Simulation summary

crystal & symmetry & case & observed & theory & remark & result \\
\hline
CsScBiH & P3m1 & - & - & r²SCAN+D3(BJ)-ATM & doubtful & mean electron mass 2.05 m_e \\
SrCaSeTe & R3m & - & - & GGA-PBEsol & - & hole mass (harmonic mean over directions) 0.362 m_e; shear modulus (Hill average) 26.99 GPa; Young's modulus (Hill average) 66.90 GPa; elastic constant C11 75.86 GPa; elastic constant C12 22.56 GPa \\
Fe2Co3Ge & P-3m1 & - & - & HSEsol & - & volume 11 Å³/atom \\
AgAsSe & P-3m1 & on the lattice of CuAsSe & - & r²SCAN & - & density of states within about 0.2 eV of the Fermi level 0.339 states/eV per atom; Drude plasma energy (mean over directions) 3.377 eV; Drude plasma energy (in the basal plane) 3.837 eV; Drude plasma energy (along c) 2.180 eV; resistivity times mean free path, ρλ (mean over directions) 23.23 10⁻¹⁶ Ω m²; resistivity times mean free path, ρλ (in the basal plane) 18.48 10⁻¹⁶ Ω m² \\
K2CaCd2Te4 & C2/m & - & - & SOGGA11 & - & theoretical smallest direct gap 2.088 eV \\
Ba2AgAuAs2 & P-6m2 & - & - & LDA & - & density of states within about 0.2 eV of the Fermi level 0.081 states/eV per atom \\
InGe2Te3 & P-3m1 & - & - & GGA-PBEsol & - & volume 27 Å³/atom \\
Al2Te5 & I4/m & on the lattice of In2Te5 & - & HSE & - & theoretical smallest direct gap 1.961 eV \\
potassium cyanide (KCN) & Pmmn & - & KCN (Fm-3m): refractive index = 1.41 (single crystal, at 589 nm, 298 K) & LDA & - & mean electronic relative permittivity 2.112; long-wavelength refractive index (mean over directions) 1.453 \\
divanadium carbide (V2C) & P-31m & - & V2C (phase not stated): density = 5.75 g/cm³ (X-ray) & r²SCAN & - & density 5.836 g/cm³; mean distance to the nearest neighbour 2.010 Å; lattice constant a 4.993 Å; lattice constant c 4.502 Å; mean distance from the V site to its 3 nearest neighbours 2.015 Å \\
WTi3N4 & Cmm2 & - & - & HSE & - & theoretical band gap 0.0 eV \\
MnIrCoGe & F-43m & at 9 GPa & - & HSE & - & net moment 1.3 μB/atom \\
Sc4Al3 & P6/mmm & - & - & optB88-vdW & - & energy of formation -0.3 eV/atom \\
Ba2RuInO6 & Fm-3m & +1.5% biaxial strain in the (111) plane & - & HSE & not the ground state & net moment 0.3 μB/atom \\
Hf4C2AsTe & P-6m2 & - & - & r²SCAN & - & lattice constant a 3.473 Å; lattice constant c 12.75 Å; density 11.72 g/cm³; mean distance to the nearest neighbour 2.456 Å \\
Li4Se3S & P3m1 & - & - & LDA & doubtful: the gap is so narrow that the bands may be crossed or inverted & theoretical smallest direct gap 0.233 eV \\
ZrRuRhGa & F-43m & - & - & r²SCAN & without LO-TO splitting & top optical phonon 217 cm-1 \\
HfPtSe3Te & P3m1 & +1.5% biaxial strain in the (0001) plane & - & r²SCAN+D3(BJ) & - & energy relative to the unstrained cell 5.155 meV/atom; mean in-plane stress, positive in tension 2.162 GPa \\
TiV2Co6Sn3 & Immm & at 16 GPa & - & PET-OMat-S (machine-learned potential) & - & volume 13 Å³/atom \\
Ti2Ir3Ga & P4/mmm & - & - & GGA-PBEsol & doubtful: the cell is unstable against strain in DFT & elastic constant C11 112.8 GPa; elastic constant C12 380.5 GPa; elastic constant C13 185.2 GPa; elastic constant C33 416.6 GPa; elastic constant C44 92.27 GPa \\
SrMgHfPt2 & I-4m2 & - & - & HSE & - & bulk modulus 87 GPa \\
Pd3In & Pm-3m & +0.75% biaxial strain in the (111) plane & - & MACE-MPA-0 (machine-learned potential) & - & energy relative to the unstrained cell 1.216 meV/atom; mean in-plane stress, positive in tension 1.525 GPa \\
TiHf2B6 & P6/mmm & - & - & GGA-PBEsol & - & volume 9 Å³/atom \\
scrutinyite-type tin dioxide & - & +5.4% shear strain between [010] and [100] & unstrained SnO2 (P42/mnm): electronic permittivity = 4.05 (average over crystal directions), refractive index = 2.09 (at 589 nm) & r²SCAN+D3(BJ)-ATM & - & lowest optical phonon at the zone centre (negative if imaginary) 141.7 cm⁻¹; mean electronic relative permittivity 4.205; long-wavelength refractive index (mean over directions) 2.051 \\
AlHfNbO6 & P-31c & - & - & SevenNet-0 (machine-learned potential) & without LO-TO splitting & top optical phonon 751 cm-1 \\
BaSbAs & Amm2 & at 3 GPa & - & r²SCAN & - & longest distance from Sb to its first shell of neighbours 3.603 Å; change in volume -6.482 % \\
Cd2SeTe & P4/nmm & - & - & r²SCAN & - & density 6.968 g/cm³; mean distance to the nearest neighbour 2.826 Å; lattice constant a 4.173 Å; lattice constant c 11.81 Å; mean distance from the Cd site to its 6 nearest neighbours 2.952 Å \\
GaAl2B2P5 & Imm2 & on the lattice of GaAl2B2As5 & - & r²SCAN & - & theoretical smallest direct gap 0.975 eV \\
AgBi2AsS2 & I-4m2 & at 1 GPa & - & r²SCAN & - & density of states within about 0.2 eV of the Fermi level 0.240 states/eV per atom \\
LiCaRuGa3 & R3m & - & - & PET-OMAD-S (machine-learned potential) & without LO-TO splitting & top optical phonon 348 cm-1 \\
In3Sn2GeSb3 & R3 & - & - & HSE & - & density of states within about 0.4 eV of the Fermi level 0.321 states/eV per atom; highest zone-centre vibration of the computed cell 154.9 cm⁻¹; energy of mixing from InSnSb and InGeSb in the P3m1 structure 7.085 meV/atom \\
zinc diphosphide (ZnP2) & Pna2_1 & - & ZnP2 (P41212): bulk modulus = 63.6 GPa (single crystal, ultrasonic velocities) & PET-MAD-S 1.6 (machine-learned potential) & - & bulk modulus 71 GPa \\